crystal, space group, case, method, remark, result, measured
ordered Mg0.75Zn0.25O, "C2/m, #12", +6.75% [100]/[010] shear strain, DFT (PBEsol), -, electron effective mass m* 0.31 m0, -
Pb2HfTiO6, "Fm-3m, #225", biaxially strained by +2% in the (001) plane, mBJ, doubtful, electron effective mass m* 1.22 m0, -
Si2CN4, Aea2, +2.4% biaxial strain in the (001) plane, DFT (PBE), -, strain energy 19.49 meV/atom; ⟨σ∥⟩ (tension positive) 9.501 GPa, -
InAs (indium monoarsenide), "P4/nmm, #129", -, DFT-LDA, -, average volume per atom 22.8 Å³/atom, InAs (F-43m): volume = 27.79 Å³/atom (diffraction)